Calculated properties

Q: What does HSE06@PBE give for MgCd2SeTe2 [Cm]?
A: The theoretical lowest direct band-gap energy E_dir is 1.766 eV.

Q: What does HSE06@PBE give for a two-dimensional crystal of W2MoS6 [Cm] (1L)?
A: The theoretical lowest direct band-gap energy E_dir is 2.442 eV.

Experiment gives bulk HfO2 (phase not stated) a smallest direct gap of 5.9 eV.
Q: What does HSE06@PBE give for a (100)-oriented surface of ferroelectric orthorhombic HfO2 (7.8-Å-thick slab)?
A: The theoretical lowest direct band-gap energy E_dir is 5.919 eV.

Task: estimate the HSE06 result for a two-dimensional crystal of Sn2GeSe6 [C2/m] (1L).
Answer: theoretical lowest direct band-gap energy E_dir 1.057 eV

In experiments on LiNbO3 (R3c), the smallest direct gap is 4.0 eV (single crystal, 298 K, direct transition).
Task: estimate the HSE06@PBE result for rhombohedral LiNbO3 [R3c].
Answer: theoretical lowest direct band-gap energy E_dir 5.494 eV

In the lab, bulk Bi2Te3 (R-3m) shows a smallest direct gap of 0.18 eV.
Q: What does r2SCAN+D4 give for a two-dimensional crystal of Bi2Te3 [R-3m] (1L)?
A: The theoretical lowest direct band-gap energy E_dir is 1.502 eV.

Q: What does HSE06@PBE give for HfSnS4 [P21]?
A: The theoretical lowest direct band-gap energy E_dir is 1.558 eV.

Task: estimate the WC result for a slab model of the (001) surface of Na3PS4 (thickness t ≈ 14 Å (ordered-cell indices), Se substitution at the outermost S sites).
Answer: theoretical lowest direct band-gap energy E_dir 2.131 eV

When bulk SiO2 (P42/mnm) is measured, the optical gap is 8.75 eV (single crystal, 290 K, optical absorption threshold).
Task: estimate the HSE06@PBE result for the (100) surface of stishovite (SiO2) [P42/mnm] (10.5 Å film).
Answer: theoretical lowest direct band-gap energy E_dir 6.686 eV

Q: What does GGA-PBEsol give for the (010) surface of GaAl3As3Sb [Cm] (10.2 Å film)?
A: The theoretical lowest direct band-gap energy E_dir is 0.922 eV.

Task: estimate the BLYP result for a (001)-oriented surface of GeSi2 [C2/c] (slab thickness 12.9 Å, H-passivated).
Answer: theoretical lowest direct band-gap energy E_dir 0.849 eV

In experiments on bulk Sb2SeTe2 (R-3m), the band gap is 0.34 eV (296 K, optical transmission).
Task: estimate the LDA result for a two-dimensional crystal of tetradymite-type Sb2SeTe2 [R-3m] (1L).
Answer: theoretical lowest direct band-gap energy E_dir 0.909 eV

Q: What does HSE06 give for a (11-20)-oriented surface of ordered AlAs0.5Sb0.5 [R3m] (6.3-Å-thick slab)?
A: The theoretical lowest direct band-gap energy E_dir is 0.717 eV.

Task: estimate the revPBE+D3 result for CsSbF6 [R-3].
Answer: theoretical lowest direct band-gap energy E_dir 4.508 eV

Task: estimate the HSE06@PBE result for ordered Sn0.5Ge0.5S0.25Se0.75 [Pm].
Answer: theoretical lowest direct band-gap energy E_dir 1.317 eV

Q: What does HSEsol give for Cs2LiVS4 [Fddd]?
A: The theoretical lowest direct band-gap energy E_dir is 2.578 eV.

Q: What does HSE06@PBE give for the (11-20) surface of SnGeSSe [R3m] (4.0 Å film)?
A: The theoretical lowest direct band-gap energy E_dir is 1.930 eV.

In experiments on ZrO2 (tetragonal, P42/nmc), the smallest direct gap is 5.87 eV (film, nanostructure, 5 nm layers in Al2O3 nanolaminate, Al2O3 absorption subtracted, optical transmission and reflection).
Q: What does revPBE give for a (100)-oriented surface of t-ZrO2 (9.1-Å-thick slab)?
A: The theoretical lowest direct band-gap energy E_dir is 3.072 eV.

Task: estimate the PBE0@PBE result for a two-dimensional crystal of Janus SnSSe [P3m1] (4 layers thick).
Answer: theoretical lowest direct band-gap energy E_dir 2.186 eV

Task: estimate the HSE06 result for a (11-20)-oriented surface of B2AsSb [R3m] (7.1-Å-thick slab).
Answer: theoretical lowest direct band-gap energy E_dir 1.570 eV

Q: What does PBE+D3 give for a sheet of In2SeS [R3m] (1 layer)?
A: The theoretical lowest direct band-gap energy E_dir is 1.832 eV.

Measurements on bulk PdSeS (alloy, Pbca) find a band gap of 0.65 eV.
Q: What does HSE06 give for a (010)-oriented surface of PdSeS [P21/c] (5.7-Å-thick slab)?
A: The theoretical lowest direct band-gap energy E_dir is 1.544 eV.

Task: estimate the HSE06 result for ordered Mo0.75W0.25SSe [R3m].
Answer: theoretical lowest direct band-gap energy E_dir 2.017 eV

Q: What does HSE06@PBE give for a (11-20)-oriented surface of Cs2HF [R-3m] (8.6-Å-thick slab)?
A: The theoretical lowest direct band-gap energy E_dir is 3.178 eV.

In the lab, ScNbO4 (P2/c) shows a band gap of 4.8 eV (monoclinic wolframite-type, powder, UV-vis diffuse reflectance).
Q: What does HSE06 give for wolframite-type ScNbO4 [P2/c]?
A: The theoretical lowest direct band-gap energy E_dir is 5.204 eV.

Task: estimate the HSE06@PBE result for a (100)-oriented surface of tetragonal TlInTe2 (12.6-Å-thick slab).
Answer: theoretical lowest direct band-gap energy E_dir 1.306 eV

Experiment gives AgAlSe2 (I-42d) a band gap of 2.55 eV (chalcopyrite).
Q: What does HSE06 give for chalcopyrite AgAlSe2 [I-42d]?
A: The theoretical lowest direct band-gap energy E_dir is 2.174 eV.

When bulk AlAs (F-43m) is measured, the smallest direct gap is 3.13 eV (Γ point).
Q: What does HSE06 give for a (10-10)-oriented surface of wurtzite AlAs (3.4-Å-thick slab)?
A: The theoretical lowest direct band-gap energy E_dir is 3.343 eV.

When bulk GaP (F-43m) is measured, the smallest direct gap is 2.74 eV (approximate).
Task: estimate the PBE0@PBE result for a (11-20)-oriented surface of GaP [R-3m] (7.8-Å-thick slab).
Answer: theoretical lowest direct band-gap energy E_dir 2.293 eV

Q: What does PW91 give for GeSb2Se2Te2 [R3m]?
A: The theoretical lowest direct band-gap energy E_dir is 0.391 eV.

Task: estimate the HSE06@PBE result for a (010)-oriented surface of Na3AlGeSe [Ima2] (13.8-Å-thick slab).
Answer: theoretical lowest direct band-gap energy E_dir 1.207 eV

Q: What does GGA-PBE give for a (100)-oriented surface of ordered MgSn0.5Si0.5N2 [I-4] (4.7-Å-thick slab)?
A: The theoretical lowest direct band-gap energy E_dir is 0.855 eV.